- tetragonal KTi2CP [No. 99], (110) biaxial strain, ε = -2.25%: MACE-MPA-0 (machine-learned potential) atomic volume 20.7 Å^3/atom
- monoclinic AuTeI [No. 14]: PBE+D3(BJ) average electron effective mass 0.70 m_e
- tetragonal Ti5CN4 [No. 87]: DFT (PBE) DOS at the Fermi level 0.377 states/eV per atom
- SnSi5C6 [P31m]: DFT (PBEsol) ε(0) 11.3
- ScGa2AlN4 [P3m1], +3.6% biaxial strain in the (0001) plane: PET-OMat-S (machine-learned potential) atomic volume 12.8 Å^3/atom
- orthorhombic TaNbRu5Rh [No. 25]: AM05 density of electronic states g(E) within roughly 0.2 eV on either side of the Fermi level 1.040 states/eV per atom
- tetragonal SnAs2Se4 [No. 119]: DFT (PBE) atomic volume 25.5 Å^3/atom
- spinel Y2CdS4 [Fd-3m], -3% biaxial strain in the (001) plane: PBE0 theoretical bandgap energy 2.78 eV
- rhombohedral Sb2Te3 [No. 166], at 2 gigapascals: PBE+D3 atomic volume 31.3 Å^3/atom [observed: Sb2Te3 (R-3m) at ambient pressure: volume = 31.24 Å³/atom (diffraction)]
- trigonal Ti2VS2Se4 [No. 156]: rev-vdW-DF2 lattice constant a 3.420 angstrom, cell parameter along the c axis 17.81 angstrom, density 4.847 g/cm³, nearest-neighbor distance averaged over all atoms 2.472 angstrom
- MgAg [R-3m]: DFT-LDA atomic volume 17.4 Å^3/atom [observed: MgAg (Pm-3m): volume = 16.85 Å³/atom (diffraction)]
- Ga6NP3Sb2 [P3m1]: r2SCAN meta-GGA E_f -0.20 eV/atom
- Sr4ZrHf3O12 [Pmmm], at 2 GPa: PET-OMAD-S (machine-learned potential) atomic volume 13.7 Å^3/atom
- VTaNbC3 [Cm]: DFT (PBEsol) density of electronic states g(E) within roughly 0.4 eV on either side of the Fermi level 0.421 states/eV per atom, energy per atom referenced to the C2/m-ordered phase with 67% unlike pairs 0.752 meV/atom
- rhombohedral CaNi4O8 [No. 166], (0001) biaxial strain, ε = -2.4%: DFT (PBE) magnetic moment 0.14 μ_B/atom
- wurtzite ZnO [No. 186]: PBE0@PBE theoretical bandgap energy 3.17 eV [observed: band gap = 3.2 eV (wurtzite)]